Simulation summary

We ran PBE+D3(BJ) on a freestanding sheet of monoclinic ordered HfSe1.5S0.5 in Cm (2-layer slab) and found that its cleavage energy is 0.4 J/m2.

When the (111) surface plane of L12 Fe3Ga (8.3 Å thick) is calculated with DFT (PBE), the net moment is 1.8 μB/atom.

When a neutral yttrium monovacancy in trigonal YScInN3 in P3m1 (24 atoms per supercell) is calculated with DFT-LDA, the mean outward shift of the defect site's first shell of neighbours is 0.136 Å and the largest shift of a host atom is 0.164 Å.

We ran DFT (PBEsol) on monoclinic ordered Sc0.5Al0.5N in Cm and found that its shortest distance between two atoms is 1.858 Å.

When weberite-type Na2NiGaF7 is calculated with DFT (PBEsol) (remark: not the ground state), the volume is 12 Å³/atom.

As measured, LiNbO3 (R3c) has an electron affinity of 1.5 eV. We ran LAK on the (001) surface plane of monoclinic lithium niobate in C2/c (19.6 Å thick) and found that its electron affinity is 3.5 eV.

We ran r2SCAN meta-GGA on the (0001) surface plane of rhombohedral Mo2As2O in R-3m (18.9 Å thick) and found that its density of states within about 0.2 eV of the Fermi level is 0.801 states/eV per atom.

When fluorine-site chlorine (next to 3 Ca, 6 F and 1 Pb) in orthorhombic Ca3PbF8 in Cmmm (substitution level 1/16) is calculated with SevenNet-l3i5 (machine-learned potential), the substitution energy is 3.1 eV.

We ran CHGNet 0.3.0+D3(BJ) (machine-learned potential) on a freestanding sheet of rhombohedral antimony telluride in R-3m (2-layer slab) and found that its cleavage energy is 0.4 J/m2.

We ran HSEsol on the (001) surface of AgReO4 in I41/a (8.7 Å film) and found that its calculated smallest direct gap is 3.957 eV.

When a (001) slab of nickel germanide (ca. 9 Å thick) is calculated with DFT (PBE), the lattice constant a is 3.480 Å, the lattice constant b is 5.392 Å, the mean distance to the nearest neighbour is 2.364 Å and the height between the outermost atoms is 7.674 Å.

We ran DFT (PBE) on monoclinic RuNiSi2 in P21 (remark: doubtful: it includes the strain energy of another functional's geometry) and found that its energy of formation is -0.6 eV/atom.

We ran PBEsol+D3 on neutral lithium in an interstitial position in orthorhombic Al2B4PN5 in C222 (24-atom simulation cell, with respect to the elemental phases) (remark: doubtful: it includes the strain energy of another functional's geometry) and found that its defect formation energy is 3.1 eV.

When tin-site bismuth (site 2 of 2) in trigonal TiSn2S3Se3 in P3m1 (substitution level 1/8) is calculated with DFT-LDA (remark: doubtful: it includes the strain energy of another functional's geometry), the substitution energy is 1.2 eV.

When a neutral zinc monovacancy in trigonal CaZn2P2 in P-3m1 (30-atom simulation cell, with respect to the elemental phases) is calculated with PET-OMat-S (machine-learned potential), the defect formation energy is 1.9 eV.

Experimentally, CuI (F-43m) has an ionisation energy of 5.2 eV. When the (10-10) surface plane of wurtzite copper(I) iodide (3.7 Å thick) is calculated with DFT (PBE), the ionization energy is 4.7 eV.

When magnesium-site gallium in cubic ordered Mg0.75Zn0.25O in Pm-3m (substitution level 1/12) is calculated with r2SCAN meta-GGA (remark: doubtful), the net spin moment of the cell is 0.406 μB and the largest spin moment on one atom is 0.079 μB.

We ran rVV10 on neutral copper in an interstitial position in orthorhombic palladium diselenide (24 atoms per supercell) and found that its density of states within about 0.4 eV of the Fermi level is 0.560 states/eV per atom.

When the (11-20) surface plane of tr3-calcium disilicide (9.5 Å thick) is calculated with DFT (PBEsol), the density of states within about 0.2 eV of the Fermi level is 0.492 states/eV per atom.

We ran HSE06 hybrid DFT on a freestanding sheet of VCrCl6 and found that its largest spin moment on one atom is 3.000 μB.

Measurements on Ti (P63/mmc) find a mean surface energy of 1.7 J/m². When the (0001) surface plane of alpha-titanium in P63/mmc (4.6 Å thick) is calculated with SCAN (remark: doubtful: it includes the strain energy of another functional's geometry), the surface energy is 2.1 J/m2.

In experiments on TaS2 (P63/mmc), the work function is 5.6 eV. When a freestanding sheet of 2H-tantalum disulfide (thickness 1 layer) is calculated with DFT (PBE), the work function is 6.0 eV.

Measurements on TiN (Fm-3m) find a volume of 9.51 Å³/atom (diffraction). We ran AM05 on titanium nitride and found that its volume is 9 Å³/atom.

When the (110) surface plane of orthorhombic SnPtS4 in Imma (7.6 Å thick) is calculated with DFT-LDA, the ionization energy is 6.0 eV.